Crystal; Space group; Case; Theory; Calculated minimum vertical band gap [eV]; experimental value
2H-SiC(10-10) surface; No. 186; 10.7 Å layer with hydrogen surface passivation; HSE06@PBE; 4.079; bulk SiC (3C, F-43m): smallest direct gap 6.0 eV (298 K)
rhombohedral BN; -; sheet, 2-layer; HSE06@PBE; 5.950; BN (hexagonal (layered), P63/mmc): smallest direct gap 6.42 eV (film, 300 K, photocurrent excitation spectroscopy)